Computed values

GGA-PBEsol predicts that TaNi6Cd in P4/mmm has a density of states within about 0.2 eV of the Fermi energy of 0.867 states/eV per atom.
r²SCAN predicts that Ba4Sn2As5 in P2/m has a first-shell ⟨d⟩ at the As site of 3.459 angstrom.
HSE gives Sr3PbSn2O9 in P-3m1 (at a pressure of 8 GPa) a calculated direct gap E_g,dir of 2.873 eV.
In experiments on unstrained Nb3Au (Pm-3n), the volume is 17.66 Å³/atom (diffraction). GGA-PBEsol gives Nb3Au in Pm-3n (-1.5% biaxial strain in the (111) plane) a volume of 17.1 Å3/atom.
In experiments on unstrained Bi2O3 (β, tetragonal, P-421c), the band gap is 2.58 eV. revTPSS gives epsilon-bismuth trioxide (+2% strain applied along the [100] axis) a calculated direct gap E_g,dir of 2.319 eV.
HISS gives Fe5Co6In in Immm (ε_biax = +1.6% in the (001) plane) a calculated bandgap of 0.00 eV.
GGA-PBEsol gives Ba2GaVO6 in Fm-3m (constrained to the Ba2GaNbO6 lattice) a calculated direct gap E_g,dir of 1.481 eV.
rVV10 gives C32H30O8S2 in P-1 (at a pressure of 1.5 GPa) a distance from carbon to the furthest atom in its first coordination sphere of 1.494 angstrom and a volume change of -7.718 %.
GGA-PBEsol gives Al2MoO6 in P-31m a lowest optical-branch frequency at the BZ center (negative for an imaginary mode) of 255.8 cm-1.
B3LYP gives alpha-cadmium indium selenide a volume of 31.3 Å3/atom.
r²SCAN predicts that TiNi2Pd in P4/mmm has a volume of 12.6 Å3/atom.
GGA-PBEsol predicts that W7Rh6 in R-3m has a ΔH_f of 0.02 eV per atom.
vdW-DF gives Sc3Se2S2 in C2/m a calculated bandgap of 0.00 eV.
GGA-PBEsol gives InB2Sb3 in Imm2 a ΔH_f of 0.38 eV per atom.
PET-OMat-S (machine-learned potential) gives DyAgCu4 in F-43m (ε_biax = +2% in the (111) plane) a volume of 15.4 Å3/atom.
r²SCAN gives Ni5AuIn2 in I4/mmm a net magnetization of 0.10 μB/atom.
HSE gives CaZrTeO6 in P312 a volume of 13.7 Å3/atom.
r²SCAN predicts that Zr2Pt6B in Fm-3m (remark: doubtful: the cell is unstable against strain in DFT) has a c11 of 262.4 GPa, a c12 of 207.7 GPa and a c44 of -299.5 GPa.
r²SCAN+D3(BJ) gives CuInCl4 in C2/m a m_e* of 0.56 m₀.
As measured, TiSe2 (P-3m1) at ambient pressure has a volume of 21.80 Å³/atom (diffraction). r²SCAN+D3(BJ) predicts that titanium(IV) selenide (TiSe2) in P6_3mc (at a pressure of 4 GPa) has a volume of 20.3 Å3/atom.
HSE predicts that ZrNiSi3 in Cmmm has a volume of 14.8 Å3/atom.
HSEsol gives BeZn3S4 in P-43m a calculated direct gap E_g,dir of 3.976 eV and a harmonic mean of the directional hole effective masses of 0.454 m₀.
RS-DDH predicts that C10H8N2 in P2_1/c (+2% strain applied along the [001] axis) has a calculated bandgap of 5.81 eV.
MACE-MPA-0+D3(BJ) (machine-learned potential) gives Al6MoO12 in R-3 a lowest optical-branch frequency at the BZ center (negative for an imaginary mode) of 203.0 cm-1.
GGA-PBEsol predicts that Pb5Mg2Se2Te5 in R3m (biaxially strained by +1.5% in the (0001) plane, cell otherwise fixed) has an energy relative to the unstrained structure of 4.308 meV/atom and a direction-averaged in-plane stress σ_ip (positive for tension) of 1.519 GPa.
GGA-PBEsol gives CaZn3In in I4mm (ε_biax = +2% in the (100) plane) a density of states within about 0.2 eV of the Fermi energy of 0.441 states/eV per atom, an energy relative to the unstrained structure of 3.529 meV/atom and a direction-averaged in-plane stress σ_ip (positive for tension) of 1.443 GPa.
GGA-PBEsol gives Ca3Ni8In in R3m (at a pressure of 20 GPa) a volume of 12.6 Å3/atom.
optB86b-vdW predicts that Ti4Ru2NiAl9 in P4mm has a density of states within about 0.4 eV of the Fermi energy of 0.703 states/eV per atom.
MACE-MPA-0 (machine-learned potential) predicts that Mn2Fe5Co in P4mm has a c44 of 122.9 GPa, a ν (Hill average) of 0.261, a polycrystalline P-wave velocity of 5.542 km/s, a polycrystalline shear wave velocity of 3.153 km/s and a Debye temperature Θ_D from the average sound velocity of 461.1 K.
HSE gives Mg2AsN3 in Cmc2_1 (+1.12% shear, axes [100] and [001]) a calculated bandgap of 4.15 eV.
r²SCAN+D3(BJ) gives WMoSe4 in P-6m2 (P-6m2 atomic arrangement with 50% mixed pairs) a ΔH_f of -0.68 eV per atom.
rVV10 predicts that NbTa4PtAl2 in Pm (constrained to the NbMo4PtAl2 lattice) has a calculated bandgap of 0.00 eV.